{"formula": "BiSbS3", "case": "atomically thin sheet", "xc": "HSE06@PBE", "computed VBM–CBM gap [eV]": 1.4}
{"formula": "BiFeO3", "sg": "P4mm", "case": "on the lattice of BiRuO3", "xc": "GGA-PBEsol", "D(E) averaged from about 0.2 eV below to about 0.2 eV above E_F [states/eV per atom]": 0.591, "spin polarization near the Fermi level [%]": -56.23, "highest spin moment of any atom [Bohr magnetons]": 3.007, "experimental value": "unstrained BiFeO3 (R3c): ordered moment = 3.8 μB (for Fe, approximate)"}
{"formula": "GeSi2", "sg": "C2/m", "case": "+3% biaxial strain in the (001) plane", "xc": "GFN1-xTB (tight binding)", "remark": "without LO-TO splitting", "maximum zone-center phonon frequency (no LO-TO splitting) [cm-1]": 397}
{"formula": "InGaScAlS6", "sg": "R3", "xc": "GGA-PBE", "remark": "doubtful: it includes the strain energy of another functional's geometry", "enthalpy of formation [eV atom⁻¹]": -1.0}
{"formula": "AlBiY2O6", "sg": "Fm-3m", "xc": "GGA-PBEsol", "computed VBM–CBM gap [eV]": 0.3}
{"formula": "InSc2YN4", "sg": "P2/m", "case": "+1% [001] uniaxial strain, lateral dimensions fixed", "xc": "GGA-PBE", "remark": "doubtful", "total (electronic + ionic) dielectric constant": 62}
{"formula": "AgLi2Ge", "sg": "R-3m", "xc": "GGA-PBE", "D(E) averaged from about 0.4 eV below to about 0.4 eV above E_F [states/eV per atom]": 0.188}
{"formula": "VTa2C3", "sg": "P-3m1", "case": "-2.4% [0001] uniaxial strain, lateral dimensions fixed", "xc": "GGA-PBE", "D(E) averaged from about 0.2 eV below to about 0.2 eV above E_F [states/eV per atom]": 0.400, "E_strain [meV atom⁻¹]": 10.63, "stress along the uniaxial loading direction (positive for tension) [GPa]": -13.52}
{"formula": "BaZrInSi2", "sg": "Cmmm", "xc": "PET-OMat-S (machine-learned potential)", "modulus of rigidity (Hill average) [GPa]": 16.18, "E_Hill [GPa]": 44.02, "Poisson's ratio ν_H in the Hill approximation": 0.361, "longitudinal wave velocity of the polycrystalline aggregate [km/s]": 3.723, "isotropic aggregate V_S [km/s]": 1.738, "Debye temperature derived from elastic moduli [K]": 199.8}
{"formula": "Al2Sc3YN6", "sg": "Cm", "xc": "GGA-PBE", "electron band mass [m_e]": 0.32}
{"formula": "Ga6P5As", "sg": "Pmm2", "xc": "GGA-PBE", "a-axis lattice constant [Å]": 3.923, "unit-cell parameter b [Å]": 11.77, "c-axis lattice parameter [Å]": 5.534, "calculated density [g/cm³]": 4.212, "avg. NN distance r_NN [Å]": 2.390}
{"formula": "NbTaSb2O10", "sg": "Pm", "case": "under biaxial strain of +1.2% in the (001) plane", "xc": "GGA-PBEsol", "electron band mass [m_e]": 0.41}
{"formula": "Sn2GeSiO8", "sg": "Cmm2", "case": "+2% biaxial strain in the (001) plane, other dimensions held", "xc": "GGA-PBE", "electron band mass [m_e]": 0.20}
{"formula": "B1 strontium selenide", "case": "under biaxial strain of +1% in the (001) plane", "xc": "GW (G0W0 from PBE)", "computed smallest direct gap [eV]": 4.139, "experimental value": "unstrained SrSe (NaCl structure, Fm-3m): smallest direct gap = 4.47 eV (2 K, at X)"}
{"formula": "GeSi5", "sg": "P3m1", "case": "-2% biaxial strain in the (0001) plane", "xc": "Tersoff (force field)", "E_strain [meV atom⁻¹]": 10.97, "direction-averaged in-plane stress σ_ip (positive for tension) [GPa]": -4.398}
{"formula": "Ga4InSb5", "sg": "I-4", "xc": "r²SCAN", "electron band mass [m_e]": 0.02}
{"formula": "stannite silver zinc tin sulfide", "xc": "PET-MAD-S 1.6 (machine-learned potential)", "cell volume per atom [Å^3/atom]": 23}
{"formula": "TiFe3K2F12", "sg": "C2/m", "xc": "r²SCAN", "net magnetic moment μ [μB per atom]": 0.2}
{"formula": "Au2AgN", "sg": "P4/mmm", "xc": "PW91", "lowest zone-center optical phonon frequency (negative if imaginary) [cm-1]": -32.07}
{"formula": "cubic strontium zirconate", "sg": "Pm-3m", "case": "under 6 GPa", "xc": "PET-MAD-S 1.6 (machine-learned potential)", "cell volume per atom [Å^3/atom]": 14, "experimental value": "SrZrO3 (Pnma) at ambient pressure: volume = 13.79 Å³/atom (diffraction)"}
{"formula": "NbN (niobium nitride)", "sg": "Fm-3m", "xc": "DFT-LDA", "enthalpy of formation [eV atom⁻¹]": -1.4, "experimental value": "NbN (phase not stated): formation enthalpy = -59 kcal/mol (298 K)"}
{"formula": "SnCuIn2", "sg": "Fm-3m", "case": "with the lattice vectors of Ag2CuSn", "xc": "MACE-MPA-0 (machine-learned potential)", "C11 [GPa]": 166.4, "C12 [GPa]": 194.5, "C44 [GPa]": -2.77}
{"formula": "TaVO4", "sg": "Pnc2", "xc": "r²SCAN", "highest spin moment of any atom [Bohr magnetons]": 1.505}
{"formula": "Al3PN2", "sg": "Cmc21", "xc": "HSE06@PBE", "computed smallest direct gap [eV]": 3.501}